Hf2NbC3 (P-3m1), Ta substituting for Hf, 1 in 8 by vdW-DF-cx → density of states within about 0.4 eV of the Fermi energy 0.258 states/eV per atom
PbSn2TeO4Br2 (Amm2) by MACE-MPA-0 (machine-learned potential) → bulk modulus B_0 48 GPa
Ga6Y (P4/nbm) by DFT-LDA → density of states within about 0.4 eV of the Fermi energy 0.171 states/eV per atom
BaAg, (010) film, about 10 Å thick, with Au for the outermost Ag by BEEF-vdW → E_vac − E_F 2.76 eV
Al4AuSc5 (P4/mmm), (110) facet, 9.5 Å film by HSEsol → density of states within about 0.2 eV of the Fermi energy 0.484 states/eV per atom
SnGa2Pt7 (I4/mmm), (100) facet, 6.1 Å film by mBEEF (remark: doubtful: it includes the strain energy of another functional's geometry) → surface energy per unit area 1.62 J/m2
Cd5STe4 (Imm2), (100) surface, 9.0 Å film by DFT (PBEsol) → E_vac − E_CBM 3.94 eV
CuGd (Pm-3m) by r2SCAN meta-GGA → mean atomic volume 21.2 Å³/atom; vs lab value: volume 21.47 Å³/atom (diffraction)